MVS gives PbGe3C2 (P3m1, No. 156) a DOS within ~0.2 eV of E_F of 0.115 states/eV per atom.
GGA-PBEsol predicts that Li2HgSiS2Se2 (Fmm2, No. 42) has a min. optical phonon freq. at Γ (imag. as negative) of 38.54 cm-1.
vdW-DF3-opt1 predicts that KrF3 (P21/c, No. 14) (at 1 GPa) has a computed VBM–CBM gap of 2.51 eV.
r²SCAN+D3(BJ) predicts that Zr2Sn3S2Se8 (P3m1, No. 156) has a directionally averaged hole effective mass (harmonic mean) of 0.306 m0.
HSE gives SrIn2SnO6 (R-3, No. 148) (+0.5% biaxial strain in the (0001) plane) a m_e* of 0.34 m0.
GGA-PBEsol gives VAg4 (C2/m) a total magnetic moment per atom of 0.00 μB/atom.
GGA-PBEsol gives PtIr2Ge4 (R-3m, No. 166) a DOS within ~0.2 eV of E_F of 0.355 states/eV per atom.
r²SCAN gives Mn2W5 (C2/m, No. 12) an E_form of 0.18 eV atom⁻¹.
r²SCAN+rVV10+SOC gives TaAg3Al2 (P63/mmc) a volume of 16.6 Å^3/atom.
SevenNet-0 (machine-learned potential) gives cadmium aluminate (R3m, No. 160) a min. optical phonon freq. at Γ (imag. as negative) of -35.34 cm-1.
SCAN predicts that lead(II) telluride (P63/mmc, No. 194) (+2% uniaxial strain along [0001]) has a volume of 34.8 Å^3/atom. Measurements on unstrained PbTe (Fm-3m) find a volume of 29.18 Å³/atom (diffraction).
vdW-DF2 predicts that K3Rb3H4Cl2 (C2, No. 5) has a computed smallest direct gap of 3.696 eV.
r²SCAN predicts that NbPt (R-3m, No. 166) has a volume of 16.4 Å^3/atom.
M06-SX gives AgInSn (F-43m) a DOS within ~0.2 eV of E_F of 0.274 states/eV per atom and a mean magnitude of the group velocity on the Fermi surface of 10.87 10⁵ m/s.
GGA-PBEsol predicts that HoFe3B2 (P6/mmm) has a DOS spin polarization near E_F of -62.86 % and a largest single-site spin moment (m_max) of 3.661 Bohr magnetons.
vdW-DF-cx predicts that HfZrMoTiO8 (P222, No. 16) (remark: doubtful: the gap is so narrow that the bands may be crossed or inverted) has a computed VBM–CBM gap of 0.05 eV.